Simulation summary

With rev-vdW-DF2, we obtain for the yttrium monophosphide(001) surface in Fm3̄m, cubic (8.4 Å slab) a work function of 4.09 eV. With HSE06@PBE, we obtain for the (100) surface of rutile GeO2 in P42/mnm (15.6 Å film) a calculated smallest direct gap of 3.317 eV. In the lab, bulk GeO2 (rutile, P42/mnm) shows a band gap of 4.68 eV (10 K, optical absorption). Calculations on a two-dimensional crystal of ordered SnPtS₂Te₁.₅Se₀.₅ with PBEsol (remark: doubtful) yield an ionization potential of 4.71 eV. Calculations on ordered Cd₀.₅Zn₀.₅S in P3m1, trigonal with PBE0@PBE yield a calculated smallest direct gap of 3.193 eV.